Calculated properties

Crystal  Space group  Case  Method  Remark  Result  lab value
monoclinic Cd2Zn3S5  Cm  neutral Cd self-interstitial (Cd_i), 30 atoms per supercell  HSE06@PBE  -  calculated maximum bandgap in the neighbourhood of the Fermi energy 1.445 eV; calculated ε(lowest unoccupied) − ε(highest occupied) 1.103 eV  -
LiZnPSe4  I-4  -  r²SCAN  doubtful: it includes the strain energy of another functional's geometry  enthalpy of formation -0.62 eV/atom  -
Ba2BiSbO4Cl2  Amm2  -  r²SCAN  -  unit cell dimension a 5.631 Å; cell parameter along the b axis 5.888 Å; length of lattice vector c 12.98 Å  -
hexagonal KHgSb  P63/mmc  neutral Hg vacancy (VHg), vs. pure elements, 24 atoms/cell  PBEsol  doubtful  defect formation energy 1.33 eV  -
tetragonal TiHfCN  I-4m2  Bi atom occupying a Ti lattice site (BiTi), sublattice concentration 1/8  r²SCAN+rVV10  doubtful: it includes the strain energy of another functional's geometry  substitutional energy 7.83 eV  -
BeZn2SSe2  P3m1  (11-20) surface, 7.6 Å film  PBEsol+D3(BJ)  -  ionisation energy 5.88 eV  -
In2GaP2As  Imm2  (010) surface, 12.3 Å film  r²SCAN  -  ionisation energy 5.17 eV  -
(100)-oriented tetragonal PNbS4 surface  I-4  film 11.3 angstroms in thickness  PBEsol  doubtful: the cells may differ in a second way, such as a distortion that only some of them made, so their differences needn't come from the stated change  E_vac − E_CBM 5.38 eV  -
monoclinic SnPbSi2CGe3  Pm  -  PBE+D3(BJ)  -  DOS within ~0.4 eV of E_F 0.151 states/eV per atom  -
(100)-oriented orthorhombic TiSiGe surface  Fdd2  film 6.1 angstroms in thickness  LDA  -  E_vac − E_F 4.08 eV  -
tetragonal Mn2FeNi  P4/mmm  -  MEAM (force field)  without LO-TO splitting  highest Γ-point phonon frequency 289 cm⁻¹  -
trigonal InAl3N3As  P3m1  +3% biaxial strain in the (0001) plane, indexed on the ordered cell  RPBE  -  DOS within ~0.4 eV of E_F 0.089 states/eV per atom  -
α-germanium selenide  Pnma  nanosheet, 3-layer slab  LDA  -  E_vac − E_CBM 3.92 eV  GeSe (Pnma): electron affinity 4.27 eV (ionisation energy less the band gap)
rhombohedral Cd2PI  R3m  S atom occupying a P lattice site (SP), sublattice concentration 1/7  PBE+D3(BJ)  -  unit cell dimension a 4.376 Å; length of lattice vector c 22.71 Å; avg. dopant–NN distance (4 neighbors) 2.592 Å; per-atom volume change ΔV/V_0 0.830 %  -
ZrSi2-type hafnium disilicide  -  neutral interstitial C (C_i), supercell of 30 atoms, under hafnium-rich conditions  PBEsol  -  defect formation energy 2.59 eV  -
(101)-oriented L10 iron platinum surface  -  film 4.4 angstroms in thickness  MEAM (force field)  -  surface energy γ 2.27 J/m2  -